First-principles data

| Formula | Space group | Case | Theory | Remark | Result | lab value |
|---|---|---|---|---|---|---|
| VMo3N4 | P-3m1, no. 164 | under biaxial strain of +1% in the (0001) plane | DFT-r2SCAN | - | average DOS within approximately ±0.2 eV of the Fermi level 0.410 states/eV per atom; E(ε) − E(0) 4.003 meV/atom; mean biaxial stress (tension positive) 6.787 GPa | - |
| VAu4 | I4/m | -2.4% biaxial strain in the (110) plane | DFT-PBE | - | volume 16.9 Å³ per atom | - |
| ZrPtSi | F-43m | - | optB88-vdW | - | bulk elastic modulus 154 GPa | - |
| cubic calcium fluoride | - | - | SevenNet-0 (machine-learned potential) | - | bulk elastic modulus 74 GPa | bulk modulus 81 GPa (fluorite) |
| germanium selenide | P6_3mc, no. 186 | - | r2SCAN+rVV10 | doubtful: it includes the strain energy of another functional's geometry | E − E(Pnma) 196.8 meV/atom | - |
| Hf3Mo3Sn2 | R32, no. 155 | under biaxial strain of +2.4% in the (11-20) plane | DFT-r2SCAN | - | volume 19.1 Å³ per atom | - |
| MgIn2As2 | R-3m | - | PET-MAD-S 1.6 (machine-learned potential) | - | lowest zone-center optical phonon frequency (negative if imaginary) 57.42 cm-1 | - |
| MgAg4Cd2Sn | R-3m, no. 166 | - | DFT-PBE | - | E_f -0.07 eV per atom | - |
| Ir2B3 | C2/m, no. 12 | uniaxial [001] strain of +1.5% | DFT-PBE | - | average DOS within approximately ±0.2 eV of the Fermi level 0.315 states/eV per atom | - |
| Sr3Mg3N4 | P2/m, no. 10 | - | DFT-PBE | - | mean radius of the first coordination shell around the strontium site 2.790 angstrom | - |
| ScFeCl6 | - | atomically thin sheet | DFT-PBE | doubtful | hole effective mass (harmonic mean over directions) 4.464 m0 | - |
| Cu3CoNi2P3 | Amm2, no. 38 | - | DFT-PBE | - | Fermi-level density of states 0.523 states/eV per atom | - |
| Pb2SbNbO6 | Pmm2 | - | DFT-HSE06 | - | calculated energy gap 1.29 eV | - |
| KPtFeF5 | Imma, no. 74 | - | PBE+U | - | a 6.432 angstrom; cell length b 7.438 angstrom; length of lattice vector c 10.85 angstrom | - |
| Pb2ZrNbO6 | I4mm, no. 107 | - | LAK | - | volume 14.7 Å³ per atom | - |
| GeSc2Se2Te2 | I-4m2, no. 119 | - | DFT (LDA) | - | volume 24.4 Å³ per atom | - |
| W2Se3Te | P-3m1 | - | rSCAN | doubtful: it includes the strain energy of another functional's geometry | ΔE relative to the P3m1 ordered structure (6% unlike pairs) 1.156 meV/atom | - |
| MnSnSe3 | R3, no. 146 | - | DFT-HSE06 | - | calculated energy gap 0.00 eV | - |
| Nb3VSe8 | P3m1, no. 156 | - | DFT-r2SCAN | - | average DOS within approximately ±0.4 eV of the Fermi level 0.525 states/eV per atom; spin polarization around the Fermi energy -3.87 %; maximum local spin moment 1.099 Bohr magnetons | - |
| BaSrRu2O6 | Imm2 | - | AM05 | - | total magnetic moment per atom 0.32 μ_B/atom | - |
| zinc silicon nitride | R-3m, no. 166 | under biaxial strain of -1% in the (0001) plane | DFT-PBE | - | ε(0) 50.2 | - |
| tetragonal strontium nickel tungstate | - | - | DFT-r2SCAN | - | maximum local spin moment 1.690 Bohr magnetons | ordered moment 1.9 μB (tetragonal B-site ordered double perovskite, for Ni, 1.5 K, neutron powder diffraction) |
| GeBiSbTe4 | C2/m, no. 12 | under biaxial strain of +1% in the (001) plane | DFT-PBE | doubtful: the average over energy may be far from the value at the Fermi level itself, and can even change the other way | average DOS within approximately ±0.4 eV of the Fermi level 0.436 states/eV per atom | - |
| Cs6OBr4 | R-3c | +1.6% biaxial strain in the (0001) plane | DFT-PBE | - | calculated minimum direct energy gap 1.831 eV | - |